Calculated properties

## HfPt2S2Se4 [Cm]
r2SCAN+D3(BJ) results
heat of formation: -0.84 eV per atom

## PtNb [Amm2]
PBEsol results
density of states within about 0.2 eV of the Fermi energy: 1.096 states/eV per atom
modulus of rigidity (Hill average): 77.05 GPa
Young's modulus (Voigt–Reuss–Hill average): 208.0 GPa
ν_VRH: 0.349
longitudinal sound speed in the polycrystalline material: 4.740 km s⁻¹
shear sound speed (polycrystalline): 2.280 km s⁻¹

## SnGe7As8Se8 [P2]
r2SCAN+D3(BJ) results
theoretical density: 4.914 g cm⁻³
nearest-neighbor distance averaged over all atoms: 2.403 Å
unit-cell parameter a: 5.151 Å
cell parameter along the b axis: 11.93 Å
unit-cell parameter c: 10.22 Å
angle β between the conventional lattice vectors a and c: 90.03 degrees

## Au₂TlSb [Pm]
r²SCAN results
remark: doubtful
Fermi velocity averaged over the Fermi surface: 9.449 10⁵ m/s

## yttrium oxyiodide [Pmmn]
r2SCAN+rVV10 results
heat of formation: -3.09 eV per atom

## GeSi₃C₃Sn [Amm2]
PET-OMat-S (machine-learned potential) results
heat of formation: 0.25 eV per atom

## zinc silicate [Pbam]
r²SCAN results
heat of formation: -2.09 eV per atom
measured: Zn2SiO4 (R-3): formation enthalpy = -391.3 kcal/mol (298 K)

## In₂Cu₃Ni [P3̄m1], (101̄0)-plane biaxial strain: -1.2%
r²SCAN results
unit-cell parameter c: 5.346 Å
theoretical density: 9.299 g cm⁻³
nearest-neighbor distance averaged over all atoms: 2.609 Å
shortest center-to-vertex distance in the In coordination polyhedron: 2.597 Å
longest In–neighbour distance in the first coordination sphere: 3.212 Å
strain perpendicular to the (101̄0) plane: 2.070 %

## Ni₂Cu₂AsP [P4mm]
PET-OMat-S (machine-learned potential) results
elastic constant C44: 5.21 GPa
ν_VRH: 0.436

## LaCaCsBr₆ [P312]
r²SCAN results
calculated lowest direct band-gap energy E_dir: 4.593 eV

## Sr2RhGa [R3m]
PBEsol results
lowest zone-center optical phonon frequency (negative if imaginary): 71.28 cm-1
phonon-limited basal-plane resistivity at 300 K: 22.86 micro-ohm cm
phonon-limited resistivity along the c axis at 300 K: 33.33 micro-ohm cm
dimensionless electron–phonon coupling λel-ph: 0.308
conduction-electron mean free path at 300 K: 8.159 nm

## Au₂Nb [I4/mmm]
PBEsol results
remark: without LO-TO splitting
highest optical phonon frequency at Γ: 196 cm-1

## D019 Fe3Ga [P63/mmc], -1.6% biaxial strain in the (10-10) plane
PBEsol results
unit-cell parameter c: 4.046 Å
theoretical density: 8.689 g cm⁻³
nearest-neighbor distance averaged over all atoms: 2.444 Å
shortest center-to-vertex distance in the Fe coordination polyhedron: 2.407 Å
longest Fe–neighbour distance in the first coordination sphere: 2.670 Å
strain perpendicular to the (101̄0) plane: 1.402 %

## FeVNb [Imma], (010)-plane biaxial strain: -1.2%
r²SCAN results
longest Nb–neighbour distance in the first coordination sphere: 3.061 Å
strain perpendicular to the (010) plane: 0.932 %

## W₂AlC₂ [Immm]
HSE12s+SOC results
density of states within about 0.2 eV of the Fermi energy: 0.262 states/eV per atom

## ScRuCoP2 [I-4m2]
HSE06 results
density of states within about 0.2 eV of the Fermi energy: 0.279 states/eV per atom

## TaHfScO₆ [P4₂nm], +4.5% uniaxial strain parallel to [100]
PBEsol results
calculated lowest direct band-gap energy E_dir: 3.521 eV

## Sn4Si5Ge [Imm2]
optB88-vdW results
heat of formation: 0.17 eV per atom

## Ca2ScTaO6 [Fm-3m]
TASK results
remark: doubtful
direction-averaged hole mass mh (harmonic mean): 1.320 mₑ

## LiNbO3-type magnesium titanate
HSE06 results
calculated bandgap: 5.04 eV
measured: MgTiO3 (geikielite, R-3): band gap = 3.7 eV

## Al₂GaN₃ [I4/mmm], (001)-plane biaxial strain: +0.8%
PBEsol on HSE06 bands with spin–orbit coupling results
one-third of the trace of the electron mobility tensor at 300 K: 321.8 cm²/(V s)
electron mobility at 300 K averaged over directions in the strained plane: 347.5 cm²/(V s)
μe at 300 K (⊥ strained plane): 270.3 cm²/(V s)
orientation-averaged mobility of holes at 300 K: 142.9 cm²/(V s)
300 K average hole mobility in the plane of the applied strain: 127.8 cm²/(V s)
hole mobility μh normal to the plane of strain at 300 K: 173.0 cm²/(V s)

## PtBaSeO₆ [P312]
r²SCAN results
remark: doubtful
direction-averaged hole mass mh (harmonic mean): 5.661 mₑ

## anatase TiO2 [I41/amd], +0.8% uniaxial strain along [001]
GFN1-xTB (tight binding) results
remark: without LO-TO splitting
highest optical phonon frequency at Γ: 538 cm-1
measured: unstrained TiO2 (anatase, I41/amd): highest zone-centre phonon = 639 cm⁻¹ (powder, Raman)

## Sr2BiI [R-3m]
r²SCAN results
K0: 23 GPa